Computed values

Crystal, Space group, System, Theory, Remark, Result, observed
B-Ta2O5, -, "nitrogen on the oxygen site (site 2 of 3), 5% N doping", PBEsol, doubtful, maximum atom-resolved spin moment 0.459 Bohr magnetons, -
Na2LiRh3O6, C2/m, "(010) facet, t_film = 9.4 Å", PBE, -, work function 3.58 eV, -
Pt3Se4Te2, P3m1, -, PBE+D3(BJ), -, enthalpy of formation -0.37 eV atom⁻¹, -
In3AsSb2, P3m1, "(11-20) facet, t_film = 6.8 Å", PBE, -, EA 4.43 eV, -
Ru, -, "(10-10) facet, t_film = 4.6 Å", PBEsol, doubtful: it includes the strain energy of another functional's geometry, surface formation energy 3.24 J/m², -
Fe, Fm-3m, "(001) facet, t_film = 7.3 Å", PET-OMat-S (machine-learned potential), -, surface formation energy 2.63 J/m², Fe (Im-3m): mean surface energy 2.1 J/m² (generally measured just below the melting point)
NiSi2, Fm-3m, "cobalt on the nickel site, 25% Co doping", PBEsol, doubtful, D(E) averaged from about 0.4 eV below to about 0.4 eV above E_F 0.167 states/eV per atom, -
ScAlO3, R3c, "zirconium on the aluminum site, 25% Zr doping", PBEsol, -, cell length a 5.147 Å; c-axis length 13.67 Å; average of the 6 shortest interatomic distances from the doping site 2.116 Å; relative change in volume per atom 7.136 %, -
W2Ta, P-3m1, "niobium on the tantalum site, site fraction 1/9", PBE, doubtful, substitution energy 0.04 eV, -
Ruddlesden-Popper Ba2ZrO4, -, -, PBEsol, -, cell length a 4.175 Å; c-axis length 13.39 Å; D_calc 6.117 g/cc; average nearest-neighbor distance ⟨d_NN⟩ 2.245 Å; shortest interatomic distance 2.088 Å, "a = 4.205, c = 13.587 Å (diffraction)"
In, I4/mmm, "(100) surface, 13.4 Å film", PBEsol, -, work function 4.00 eV, "In (I4/mmm): work function 4.09 eV (polycrystal, photoelectric effect)"
Al3PAsSb, P3m1, -, LDA, -, bulk modulus B_0 71 GPa, -
NbWS2Se2, P3m1, "chromium on the tungsten site, site fraction 1/4", rev-vdW-DF2, doubtful, D(E) averaged from about 0.4 eV below to about 0.4 eV above E_F 0.396 states/eV per atom, -
wurtzite BP, -, -, HSE06+D3(BJ), -, calculated energy band gap 1.67 eV, "BP (adamantine, F-43m): band gap 2.0 eV (300 K)"
KNa2AsO4, I-42m, "(100) facet, t_film = 5.7 Å", r²SCAN+D3(BJ)-ATM, doubtful: it includes the strain energy of another functional's geometry, surface formation energy 0.64 J/m², -
LiSnSb, Cmc2_1, "(100) facet, t_film = 4.3 Å", PET-OMat-S (machine-learned potential), -, surface formation energy 0.33 J/m², -
Pt3S2Se4, C2/m, -, PBEsol, -, enthalpy of formation -0.41 eV atom⁻¹, -
Sn9Si3O16, C222, "neutral oxygen vacancy defect (site 5 of 6), 28-atom simulation cell, with respect to the elemental phases", PBEsol, -, formation energy 3.61 eV, -
fluorite-type CoSi2, Fm-3m, "(111) surface, 15.3 Å film", LDA, doubtful: it includes the strain energy of another functional's geometry, surface formation energy 1.80 J/m², -
W4S7Se, Pm, "P substituting for S (site 2 of 7), 14.3% P", rev-vdW-DF2, -, calculated largest energy gap near the Fermi level 0.538 eV; calculated ε(lowest unoccupied) − ε(highest occupied) 0.000 eV, -
SnSi3, R3m, "(11-20) surface, 12.2 Å film, hydrogen-capped", PBE, -, ionization energy 4.54 eV, -
Sn2GeSi3C6, P-62m, -, rVV10, -, average volume per atom 17.1 Å3/atom, -
Ge5Si3, Pmm2, "arsenic on the germanium site (next to 4 Ge), site fraction 1/20", r2SCAN, -, cell length a 3.935 Å; unit-cell edge length b 7.901 Å; c-axis length 5.581 Å; average of the 4 shortest interatomic distances from the doping site 2.497 Å; relative change in volume per atom 0.187 %, -
CoFe, Cmme, "(010) facet, t_film = 4.0 Å", MEAM (force field), -, surface formation energy 2.22 J/m², -
Pb3SnI8, P2/m, -, PBE+D3(BJ), -, orientationally averaged effective hole mass (harmonic average) 1.041 m_0; arithmetic mean of the Voigt and Reuss shear moduli 6.42 GPa; modulus of elasticity (Hill average) 16.60 GPa; polycrystalline Poisson's ratio ν (Hill average) 0.294, -
WMoSeTe3, P3m1, "bromine on the tellurium site (site 3 of 3), site fraction 1/12", PET-OMat-S (machine-learned potential), doubtful: it includes the strain energy of another functional's geometry, substitution energy 0.58 eV, -
K3GaO3, C2/m, -, r²SCAN0, -, calculated largest energy gap near the Fermi level 5.417 eV; calculated ε(lowest unoccupied) − ε(highest occupied) 5.417 eV, -
CaMgO4, P2_1/c, -, SevenNet-0 (machine-learned potential), -, enthalpy of formation -1.77 eV atom⁻¹, -
MgZn3O4, P3m1, "(11-20) facet, t_film = 4.9 Å", PBEsol, -, EA 3.94 eV, -
WMoSe4, Pmma, "sheet, 4L", LDA, -, EA 4.30 eV, -
MgNi2P, Pnma, "(100) facet, t_film = 9.6 Å", r2SCAN, -, D(E) averaged from about 0.2 eV below to about 0.2 eV above E_F 0.385 states/eV per atom, -
TiBr3, P-1, "sheet, 1L", LDA, -, maximum atom-resolved spin moment 1.059 Bohr magnetons, -